Computed values

FePt2Ni6 (C2/m)
functional: PBEsol
theoretical band gap: 0.00 eV

Ti3Te (Pm-3m), (111) surface, 14.1 Å film
functional: PBEsol
surface energy: 1.36 J/m2

strontium zinc oxide (SrZnO2) (P3121), neutral Zn_i defect, supercell size: 36 atoms
functional: DD-RSH-CAM
theoretical widest gap in the density of states around EF: 3.793 eV
theoretical highest occupied to lowest unoccupied eigenvalue gap: 3.793 eV
experiment: SrZnO2 (Pnma): band gap 3.95 eV (nanostructure, optical absorption edge)

Ca4GeTe5 (I4)
functional: HSE06
onset of the high-absorption region (α ≥ 10/μm): 2.710 eV
R at 589 nm: 25.30 %
k (589 nm): 0.000
optical constant n at 193 nm: 1.984
k (193 nm): 1.998